Calculated properties

Q: What does LDA give for BaAu₂P₄ (Fddd) (+2% biaxial strain in the (010) plane, other dimensions held) (remark: doubtful: the gap is so narrow that the bands may be crossed or inverted)?
A: The theoretical smallest direct gap is 0.442 eV.

Task: estimate the GGA-PBEsol result for Ag₂CdSiS₂Se₂ (Fmm2).
Answer: formation energy -0.39 eV per atom

Q: What does r²SCAN give for La₂MnSn (R3m) (remark: not the ground state)?
A: The lowest optical phonon at the zone centre (negative if imaginary) is 78.44 cm⁻¹.

Q: What does GGA-PBEsol give for Ag₃AuTeSe (R3) (+1.6% biaxial strain in the (0001) plane, other dimensions held)?
A: The theoretical band gap is 0.26 eV.

Q: What does LDA give for NbV3W2 (P3m1) (remark: doubtful: it includes the strain energy of another functional's geometry)?
A: The energy of mixing from V2W and Nb2W in the P-3m1 structure is 30.64 meV/atom.

Q: What does r²SCAN+D3(BJ) give for SNF (P4̄2₁c)?
A: The theoretical band gap is 3.79 eV.

Q: What does PET-OMat-S (machine-learned potential) give for IrCuGaAl (Cmme)?
A: The lowest optical phonon at the zone centre (negative if imaginary) is 82.91 cm⁻¹.

Q: What does PET-OMat-S+D3(BJ) (machine-learned potential) give for NaAg₂ScCl₆ (R3̄) (+2% uniaxial strain along [1-100])?
A: The energy relative to the unstrained cell is 0.806 meV/atom and the uniaxial stress, positive in tension is 0.543 GPa.

Task: estimate the GGA-PBEsol result for LuMn₂Sb₂ (P3̄m1).
Answer: bulk modulus 67 GPa

Q: What does OFR2 give for Cu2Sb-type MnAlGe (+2% biaxial strain in the (110) plane)?
A: The density of states within about 0.2 eV of the Fermi level is 0.355 states/eV per atom, the spin polarisation near the Fermi level is 35.43 % and the largest spin moment on one atom is 2.337 μB.
When unstrained MnAlGe (P4/nmm) is measured, the ordered moment is 1.4 μB (powder, for Mn, neutron diffraction).

Q: What does GFN1-xTB (tight binding) give for Ti₃C (R3̄c) (remark: without LO-TO splitting)?
A: The highest zone-center phonon frequency is 466 cm⁻¹.

Q: What does CAM-B3LYP give for CaVZnF₆ (P312) (+2.4% biaxial strain in the (0001) plane)?
A: The lowest optical phonon at the zone centre (negative if imaginary) is 122.3 cm⁻¹.